Calculated properties

At the DFT-LDA level, Hf3TiN4 (Pm-3m) shows an average DOS within approximately ±0.4 eV of the Fermi level of 0.349 states/eV per atom.

According to r2SCAN meta-GGA, monoclinic Ag2 As2 S3 Se2 Te1 (Cm) (remark: doubtful: it includes the strain energy of another functional's geometry) has a ΔE_mix vs. Cm Ag2As2S3Te3 and Cm Ag2As2S3Se3 of -0.992 meV per atom.

According to DFT (PBE), LiCaCu4 (Cmmm) (under +0.5% of biaxial strain in the (100) plane ({11-20} on the underlying hexagonal axes)) has an average DOS within approximately ±0.4 eV of the Fermi level of 0.393 states/eV per atom.

At the r2SCAN meta-GGA level, the (100) orthorhombic Pd1 S1 Se1 surface (Pca2_1) (t_film = 8.7 Å) (remark: doubtful: the gap is so narrow that the bands may be crossed or inverted) shows a calculated electronic band gap of 0.14 eV. Experiment gives bulk Pd1 S1 Se1 (PdS2 type) a band gap of 0.65 eV.

According to WC, rhombohedral lanthanum titanium oxide (LaTiO3) (R-3c) has an average DOS within approximately ±0.4 eV of the Fermi level of 0.433 states/eV per atom.

At the DFT (PBE) level, Se substituting for Cl (site 4 of 4) in Ba2Zr6BCl17 (I4/m) (1 in 17) shows a calculated E_LUMO − E_HOMO of 0.000 eV.

At the DFT (PBEsol) level, the (010) surface of SnPbSi4Ge6 (Cm) (6.1 Å film) shows a ⟨dNN⟩ of 2.467 Å, a height difference between the highest and lowest nuclei in the film of 5.072 Å and a minimum distance between any two atoms of 2.369 Å.

According to DFT (PBE), orthorhombic C2 Ca1 O6 Sr1 (Pmc2_1) has a lattice parameter a of 5.313 Å, a length of lattice vector b of 6.468 Å and a unit-cell edge length c of 7.428 Å. Measurements on it find a = 5.214, b = 6.43, c = 7.301 Å (diffraction, on the paper's own axes).